Simulation summary

1. ZrTe4 [P21/m]: r2SCAN+rVV10 calculated band gap 0.4 eV
2. Zr2Hf5N2 [C2/m]: DFT (r2SCAN) shear elastic modulus 60 GPa, modulus of elasticity 159 GPa
3. InGeSe [R-3m], carriers: holes: HSE06 with spin-orbit coupling where it matters, at 300 K hole density-of-states effective mass (HSE06) 0.83 m_0
4. IrSc3O [Cmcm]: Ziman's formula (on r2SCAN's electron-phonon coupling, with PBEsol's spin-orbit correction) temperature coefficient of the phonon-limited resistivity at 300 K (r2SCAN, with any spin-orbit correction) 0.377 % per K
5. ZnAg2SiO4 [Pc], wavelength: 450, thickness: 600, diameter: 10, bias: 0.5, gap: HSE06, bands: semilocal: AMSET (on r2SCAN's bands) electron mobility in the photodiode 50.6 cm² V⁻¹ s⁻¹, hole drift mobility in the photodiode 1.1 cm² V⁻¹ s⁻¹
6. sillimanite (Al2SiO5): hybrid DFT (HSE06) calculated minimum direct energy gap 7.28 eV; vs observed: band gap 9.1 eV (single crystal, XPS valence edge plus core-level electron energy loss onset)
7. Pt3Y5 [P63/mcm]: DFT (r2SCAN) total magnetic moment per atom 0.0 Bohr magnetons per atom
8. NiNa2O2(0 0 1) surface [Cmc21], non-spin-polarized: r2SCAN+rVV10 (remark: may be polar) surface energy per unit area 0.8 J/m²
9. Ti5Ba2O9 [P4/mmm]: r2SCAN+rVV10 shear elastic modulus 96 GPa, modulus of elasticity 247 GPa
10. NbHf4N4 [I4/m]: G0W0 from r2SCAN G0W0 electron lifetime at 2 eV 8.9 fs, G0W0 electron inelastic scattering length at 2 eV 4.6 nm, G0W0 electron inelastic scattering length at 5 eV 0.7 nm, hot-hole lifetime at 2 eV (G0W0) 4.5 fs, hole IMFP at 2 eV (G0W0) 2.2 nm
11. MoMgSc [P4/nmm]: r2SCAN, from the optical spectrum ωp,intra 3.98 eV
12. Ca2La8Cr5Ti5O30 [P-1]: r2SCAN+U largest atomic magnetic moment 2.37 μB, magnetization 0.00 T, min(E_non-FM) − EFM -43 meV per magnetic atom